First-principles data

Task: estimate the r²SCAN result for antiperovskite Sc3InN (space group Pm-3m).
Answer: resistivity at 300 K 21.5 μΩ cm

Q: What does r²SCAN give for PtPdGe (space group No. 119)?
A: The resistivity at 300 K is 6.1 μΩ cm.

Task: estimate the PBEsol result for MoZrN (space group No. 156).
Answer: resistivity at 300 K 19.1 μΩ cm

Q: What does PBEsol give for AgZr₂ (space group No. 139) (biaxially strained by -0.75% in the (001) plane)?
A: The resistivity at 300 K is 27.0 μΩ cm.

Q: What does r²SCAN give for Mo₂TiTa (space group No. 225)?
A: The resistivity at 300 K is 14.4 μΩ cm.

Q: What does PBEsol give for AlB2-type MgB2 (space group P6/mmm) (remark: doubtful)?
A: The resistivity at 300 K is 5.9 μΩ cm.
Measurements on it find a resistivity of 8 μΩ cm (AlB2 type, 273 K).

Task: estimate the r²SCAN result for NbC (space group P-6m2) (on the lattice of WC).
Answer: resistivity at 300 K 45.2 μΩ cm
Measurements on unstrained NbC (NaCl type, Fm-3m) find a resistivity of 34 μΩ cm.

Q: What does PBEsol give for B1 scandium monoarsenide (biaxially strained by -2.4% in the (001) plane)?
A: The resistivity at 300 K is 12.4 μΩ cm.
Experiment gives unstrained ScAs (Fm-3m) a resistivity of 219 μΩ cm (powder, 300 K, four-lead).